DFT results

compound  symmetry  system  lab value  theory  result
CSb3Zr5 (0001) surface  P6_3/mcm, hexagonal  -  -  r2SCAN meta-GGA  surface energy σ 1.30 J/m^2
Al2O6W  Pbcn, orthorhombic  -  -  r2SCAN meta-GGA  cell volume per atom 9.5 Å^3/atom
Al2B2Sc3  Cmmm, orthorhombic  -  -  r2SCAN meta-GGA  largest local moment 0.18 μ_B; μ_0M_s 0.00 T; absolute DOS spin polarization at EF 0.00 %; magnetic energy difference ΔE = E_other − EFM (lowest-energy other order) -6 meV per magnetic atom
In2O7Ti2  C2/m, monoclinic  -  -  r2SCAN meta-GGA  density ρ 4.82 g/cm³; signed distance to the hull of all other phases (positive above) 33 meV atom⁻¹; E_coh per atom 5.70 eV atom⁻¹
SSeSn  P2_1/c, monoclinic  -  -  r2SCAN+rVV10  formation enthalpy -0.37 eV atom⁻¹
Ho2I2Se  R-3m, rhombohedral  -  -  r2SCAN+D4  interlayer sliding barrier 0.87 meV/Å^2; energy barrier for interlayer sliding at the more resistant gap if two exist 0.87 meV/Å^2
Li5Pd3  Cmmm, orthorhombic  -  -  r2SCAN meta-GGA  bulk elastic modulus 58 GPa
CuPd6Sn2  P4_2/mnm, tetragonal  -  -  r2SCAN meta-GGA  surface energy of the most stable facet and termination 1.15 J/m^2; work function of the most stable termination of the lowest-energy surface 4.68 eV
Ag2GeK2Se4  Fddd, orthorhombic  -  -  DD-r2SCANH with spin-orbit coupling  lowest direct band-to-band transition energy minus band gap in DD-r2SCANH 0.04 eV
monoclinic MoO2  P21/c  (011) surface  MoO2 (P21/c): work function 5.9 eV (photoemission spectroscopy)  r2SCAN meta-GGA  vacuum work function 5.32 eV
orthorhombic MgGeN2  Pna21  -  MgGeN2 (Pna21): band gap 4.28 eV (film, optical transmittance)  QSGW with the vertex  vertex-corrected QSGW band gap 5.22 eV; smallest direct gap in vertex-corrected quasiparticle self-consistent GW 5.22 eV
Co2AlSn2  P-3m1  (0001) surface  -  the study of adsorption in HSE06 (starting from r2SCAN's structures)  DFT-HSE06 adsorption energy of atomic hydrogen -0.092 eV; HSE06 adsorption energy of CO -0.97 eV; ΔE_ads(H) − ΔE_ads(CO) (HSE06) 0.88 eV
Cu8S12Sn3Ta (001) surface  P1, triclinic  -  -  r2SCAN meta-GGA  surface energy σ 0.08 J/m^2
Cd2InLiS4  Pmn2_1, orthorhombic  -  -  r2SCAN meta-GGA  shear modulus 17 GPa; tensile modulus 46 GPa
Ba3Ga4O9  P-1  -  -  HSE06 hybrid DFT  calculated Eg^dir 4.74 eV
Ba3P3Sn  P2_1/c, monoclinic  -  -  DD-r2SCANH with spin-orbit coupling  calculated band gap 1.49 eV
CaHf2N3 (10-12) surface  P-3m1, trigonal  -  -  r2SCAN meta-GGA  vacuum work function 1.75 eV
Cr7Nb6  R-3m, rhombohedral  -  -  GGA-PBEsol  bulk elastic modulus 226 GPa
AgCa2Zn  P4/mmm, tetragonal  neutral vacant zinc site (Va_Zn)  -  r2SCAN+rVV10  M_tot(with vacancy) − M_tot(pristine) 0.00 μ_B
Ba3O6Ru  P2_1/c, monoclinic  -  -  r2SCAN+rVV10  shear modulus 20 GPa; tensile modulus 57 GPa
AlS  R3m, rhombohedral  -  -  HSE06 hybrid DFT  calculated band gap 2.38 eV
HfTeO5  C2/c  -  -  r2SCAN meta-GGA  cell volume per atom 12.5 Å^3/atom
BIr6Nb2 (111) surface  Fm-3m, cubic  -  -  RPBE  DFT-RPBE CO adsorption energy -1.419 eV
WC-type NNb  P-6m2, hexagonal  boron dissolved at low concentration  -  r2SCAN meta-GGA  enthalpy of solution of B substituting for N 0.98 eV; heat of solution of boron on the nitrogen sublattice at the solubility limit 2.19 eV; volume change per B atom substituting for N 2.7 Å3